DFT results

crystal  space group  system  functional  remark  result  observed
BaAuO$_{2}$  C2/m, #12  -  DFT-PBEsol  -  static dielectric constant 17  -
Cd$_{5}$SSe$_{4}$  I$\bar{4}$, #82  -  DFT-PBEsol  -  mean atomic volume 27 Å^3/atom  -
MgCdSe$_{2}$  Pc, #7  -  RS-DDH  -  calculated band-gap energy 2.4 eV  -
KZn4P3  R-3m  -  PET-OMat-S (machine-learned potential)  -  mean atomic volume 21 Å^3/atom  volume 20.19 Å³/atom (200 K, diffraction)
RuCuP  F-43m  -  SOGGA  -  DOS within ~0.2 eV of E$_{F}$ 0.466 states/eV per atom; mean Fermi velocity ⟨v$_{F}$⟩ 6.313 10⁵ m/s; polycrystalline shear modulus in the Voigt-Reuss-Hill approximation 71.82 GPa; polycrystalline Young's modulus (Hill) 194.3 GPa; elastic tensor component C$_{11}$ 316.7 GPa; elastic tensor component C$_{12}$ 172.4 GPa  -
Ag$_{2}$HgGeTe$_{4}$  I$\bar{4}$, #82  (001)-plane biaxial strain: +0.75%  DFT-PBEsol  -  strain energy 0.394 meV per atom; average in-plane stress (tensile positive) 0.279 GPa  -
Na$_{2}$LaBiSe$_{2}$S$_{2}$  P2/m, #10  -  r2SCAN+D4  -  orientationally averaged electronic relative permittivity ε$_{r}$,∞ 6.341; orientationally averaged refractive index in the long-wavelength limit 2.518  -
CuSi$_{2}$P$_{3}$  Imm2, #44  (100) biaxial strain, ε$_{∥}$ = -3%, ε$_{⊥}$ = 0  revPBE0  -  calculated band-gap energy 0.8 eV  -
K$_{3}$NaMoWO$_{8}$  P3m1, #156  uniaxial strain ε = +1% along [11$\bar{2}$0]  r2SCAN+D3(BJ)-ATM  -  strain energy 0.239 meV per atom; uniaxial stress (tension positive) 0.464 GPa  -
WCuAl$_{2}$  P4/mmm, #123  -  EAM (force field)  doubtful: it relaxed to a cell whose proportions differ from the given one's by over 8%; without LO-TO splitting  maximum zone-center phonon frequency (no LO-TO splitting) 305 cm⁻¹  -
Cr2Ga  I4/mmm  -  DFT-r2SCAN  -  wavenumber of the lowest-lying optical phonon at the Brillouin zone centre (negative if imaginary) 217.6 cm⁻¹  -
SnGe$_{3}$S$_{2}$Se$_{6}$  Pm, #6  -  rev-vdW-DF2  -  calculated band-gap energy 0.0 eV  -
InAl$_{5}$As$_{3}$Sb$_{3}$  P3m1, #156  (11$\bar{2}$0)-plane biaxial strain: -1.5%  DFT-HSE06  -  wavenumber of the lowest-lying optical phonon at the Brillouin zone centre (negative if imaginary) 34.40 cm⁻¹  -
BeCd$_{3}$S$_{4}$  I$\bar{4}$2m, #121  -  evGW0@PBEsol  -  calculated band-gap energy 2.8 eV  -
Mg2LuAs2  P-3m1  -  PBEsol+SOC  -  DOS within ~0.2 eV of E$_{F}$ 0.344 states/eV per atom  -
YScPdAg  Amm2, #38  -  DFT-HSE06  doubtful: it includes the strain energy of another functional's geometry  ΔH$_{f}$ -0.6 eV/atom  -